Computed values

| formula | symmetry | case | theory | remark | result | lab value |
|---|---|---|---|---|---|---|
| ZnIn<sub>2</sub>SnO<sub>6</sub> | R-3 | - | SevenNet-l3i5 (machine-learned potential) | - | shear modulus (VRH average) 51.45 GPa; Hill-averaged Young's modulus 135.4 GPa; elastic stiffness coefficient c<sub>11</sub> 227.5 GPa; elastic stiffness coefficient c<sub>12</sub> 113.9 GPa; elastic stiffness coefficient c<sub>13</sub> 67.44 GPa; elastic stiffness coefficient c<sub>33</sub> 172.9 GPa | - |
| PbZn<sub>2</sub>PAs | P4mm | - | PET-OMAD-S (machine-learned potential) | - | volume per atom 23 Å3/atom | - |
| ZrMo<sub>2</sub>N<sub>3</sub> | P6<sub>3</sub>22 | biaxially strained by +2.4% in the (11-20) plane | DFT-LDA | - | volume per atom 11 Å3/atom | - |
| L12 Fe<sub>3</sub>Pt | Pm-3m | biaxially strained by -2.4% in the (001) plane | GGA-PBEsol | - | net magnetic moment μ 2.0 μ_B/atom | unstrained Fe0.75Pt0.25 (Pm-3m): saturation moment per atom = 2.15 μB |
| ordered CdSe<sub>0.5</sub>Te<sub>0.5</sub> | C222 | C222 ordering | bond-order (force field) | - | volume per atom 31 Å3/atom | - |
| half-Heusler TiCoSb | F-43m | biaxially strained by +2.4% in the (111) plane, cell otherwise fixed | GGA-PBE | - | softest optical mode frequency at q = 0 (negative if unstable) 207.7 cm^-1; ⟨ε<sub>∞</sub>⟩ 21.20; polarization-averaged long-wavelength refractive index 4.604 | - |
| FeAu2Ni | P4/mmm | - | EAM (force field) | not the ground state | shear modulus (VRH average) 40.11 GPa; Hill-averaged Young's modulus 110.3 GPa; elastic stiffness coefficient c<sub>11</sub> 198.6 GPa; elastic stiffness coefficient c<sub>12</sub> 134.0 GPa; elastic stiffness coefficient c<sub>13</sub> 135.8 GPa; elastic stiffness coefficient c<sub>33</sub> 149.4 GPa | - |
| MoCoZn<sub>2</sub> | P4/mmm | - | GGA-PBE | - | lattice constant a 2.615 Å; lattice parameter c 7.961 Å; density ρ 8.715 g/cm^3; ⟨d<sub>NN</sub>⟩ 2.608 Å; shortest Mo–neighbor distance in the first coordination shell 2.615 Å; distance from Mo to its farthest first-shell neighbor 2.831 Å | - |
| MgSiSb<sub>2</sub> | Pna2<sub>1</sub> | - | GGA-PBEsol | - | lattice constant a 7.470 Å; unit-cell edge length b 8.958 Å; lattice parameter c 7.192 Å; density ρ 4.084 g/cm^3; ⟨d<sub>NN</sub>⟩ 2.629 Å | - |
| 2H-AlN | - | biaxially strained by -2.4% in the (10-10) plane, cell otherwise fixed | GGA-PBE | - | ⟨d<sub>NN</sub>⟩ 1.873 Å; shortest N–neighbor distance in the first coordination shell 1.873 Å; distance from N to its farthest first-shell neighbor 1.884 Å | - |
| ordered Sc<sub>0.625</sub>In<sub>0.375</sub>N | Pmm2 | +1.6% strain applied along the [010] axis | GGA-PBE | - | electron band mass 0.33 m₀ | - |
| rock-salt TaN | - | - | revPBE | - | volume per atom 11 Å3/atom | TaN (P6/mmm): volume = 11.28 Å³/atom (diffraction) |
| CdZnSeTe | Pmm2 | - | PET-OMat-S+D3(BJ) (machine-learned potential) | - | softest optical mode frequency at q = 0 (negative if unstable) 41.44 cm^-1 | - |
| SnCuO2 | - | sheet | PET-MAD-S 1.6 (machine-learned potential) | without LO-TO splitting | highest-frequency Γ mode without LO–TO splitting 575 cm^-1 | - |
| Al<sub>8</sub>C<sub>3</sub>Sn<sub>3</sub> | C2/m | - | GGA-PBEsol | - | volume per atom 17 Å3/atom | - |
| tetradymite-type Sb<sub>2</sub>SeTe<sub>2</sub> | R-3m | - | PBE+D3(BJ) | - | softest optical mode frequency at q = 0 (negative if unstable) 49.02 cm^-1 | - |
| CuInSnO4 | Pmc21 | - | r²SCAN | - | mean density of states in a window of roughly ±0.4 eV centred on E<sub>F</sub> 0.180 states/eV per atom | - |
| Al<sub>3</sub>P<sub>2</sub>As | Cc | - | GFN1-xTB (tight binding) | - | bulk modulus B<sub>0</sub> 70 GPa | - |
| WTiTe<sub>4</sub> | - | sheet | DFT-LDA | doubtful | work function Φ 5.0 eV | - |
| B3 BeSe | - | - | GFN1-xTB (tight binding) | - | volume per atom 17 Å3/atom | - |
| Ge<sub>2</sub>Bi<sub>2</sub>Te<sub>5</sub> | Cm | - | GGA-PBEsol | doubtful: the gap is so narrow that the bands may be inverted | electron band mass 0.13 m₀ | - |
| CdZn<sub>5</sub>S<sub>5</sub>Se | P3m1 | biaxially strained by +0.8% in the (10-10) plane | GGA-PBE | - | E<sub>strained</sub> − E<sub>unstrained</sub> 0.881 meV per atom; average of the two in-plane principal stresses (tension taken as positive) 0.908 GPa | - |
| Sn2Si4C5Ge | Pm | +0.5% uniaxial strain along [100] | GGA-PBE | - | lattice constant a 5.936 Å; unit-cell edge length b 3.324 Å; lattice parameter c 8.461 Å; density ρ 4.799 g/cm^3; ⟨d<sub>NN</sub>⟩ 1.977 Å; shortest C–neighbor distance in the first coordination shell 1.882 Å | - |
| RbO<sub>3</sub>Cl | R3m | +0.8% strain applied along the [1-100] axis | PBE+D3(BJ) | - | computed E<sub>g</sub>^dir 5.320 eV | - |